Sn3S5Se (space group P3m1) / HSE06+D3(BJ) / calculated E_g (direct): 0.739 eV
Ta5Al (space group C2/m) / HISS / calculated E_gap: 0.00 eV
TiRh3 (space group Pm-3m) / LAK / mean atomic volume: 14.6 Å^3/atom; vs experiment: volume = 13.96 Å³/atom (diffraction)
FePt (space group Pm-3m) / PBEsol (remark: not the ground state) / magnetic moment per atom: 1.71 μB/atom; vs experiment: FePt (P4/mmm): saturation moment per atom = 1.7 μB (magnetization)
IrMn₇ (space group Fm-3m) / r2SCAN (remark: doubtful) / mean atomic volume: 15.1 Å^3/atom
Fe3PtPd2Ni2 (space group Amm2) / EV93 / magnetic moment per atom: 1.37 μB/atom
AgMnS₂ (space group P6₃/mmc) / WC / reflectance R at λ = 589 nm: 38.45 % / optical constant n at 589 nm: 3.155 / extinction coefficient at 589 nm: 1.800 / optical constant n at 193 nm: 1.402 / extinction coefficient at 193 nm: 1.384
Ta₃NbAl₁₂ (space group Im-3m) / rev-vdW-DF2 / ΔH_f: -0.18 eV atom⁻¹
Cd₄AsSe₂I (space group Ama2) / MACE-MPA-0+D3(BJ) (machine-learned potential) / ΔH_f: -0.44 eV atom⁻¹
AgHS (space group Pmc21) / PBEsol+D3(BJ) / effective mass of electrons: 0.33 mₑ
Ti₃RuZn₂ (space group I4/mmm), I4/mmm atomic arrangement with 56% mixed pairs / r2SCAN-L / calculated E_gap: 0.00 eV
MgSc₂Ir (space group P4/mmm), biaxially strained by +1% in the (110) plane / MS2 / mean density of states in a window of roughly ±0.2 eV centred on E_F: 0.560 states/eV per atom / ⟨v_F⟩: 4.226 10⁵ m/s
Ga₄NAs₃ (space group Cm), at 2.5 gigapascals / PBEsol / calculated E_gap: 0.00 eV
Hf₆NiBi₂ (space group P-62m) / HISS / calculated E_gap: 0.00 eV
C7H6As2 (space group P21) / HSE06+D3 / mean first-shell distance ⟨R⟩ for the As site: 1.660 Å
In₂Ga₂P₃As (space group Pm), biaxially strained by +1.5% in the (001) plane / PBEsol / mean atomic volume: 23.9 Å^3/atom
CuInBr₄ (space group C2/m), biaxially strained by +1.2% in the (100) plane / HSE06 (remark: doubtful: the differences between the cells may be largely numerical noise or rounding) / calculated E_g (direct): 1.023 eV
TiIn₃C₃ (space group P6₃/mmc) / HSE06 (remark: doubtful: a missing or small moment may come from starting with too little spin, or none) / mean atomic volume: 15.3 Å^3/atom
BaHgSi (space group P63/mmc) / LDA / second-order elastic constant C33: 76.42 GPa / second-order elastic constant C44: 35.92 GPa / Poisson's ratio from the Hill-averaged bulk and shear moduli: 0.249 / speed of sound (longitudinal, polycrystalline): 3.833 km s⁻¹ / speed of sound (shear waves, polycrystal): 2.216 km s⁻¹ / θ_D from the mean sound velocity: 243.6 K
Mn₃Co₂Ni₇ (space group Pmmm), uniaxial strain ε = -2.25% along [100] / PBEsol / mean density of states in a window of roughly ±0.4 eV centred on E_F: 1.302 states/eV per atom / spin polarization near the Fermi level: 19.51 % / largest atomic spin magnetic moment: 2.799 μ_B / strain energy: 2.669 meV per atom / uniaxial stress σ (positive in tension): -3.589 GPa
NaLiZnS₂ (space group P3m1) / WC / effective mass of electrons: 0.20 mₑ
BaCoF₆ (space group R-3m) / HSE06 / ΔH_f: -2.69 eV atom⁻¹
Cu₂CdIn₂Se₅ (space group Cm), biaxially strained by +1.6% in the (001) plane, cell otherwise fixed / PBE0 / calculated E_gap: 1.17 eV
ScV₂B₆ (space group P6/mmm) / SevenNet-l3i5 (machine-learned potential) / modulus of rigidity (Hill average): 157.8 GPa / E_VRH: 392.8 GPa / second-order elastic constant C11: 524.0 GPa / second-order elastic constant C12: 177.9 GPa / second-order elastic constant C13: 141.8 GPa / second-order elastic constant C33: 374.8 GPa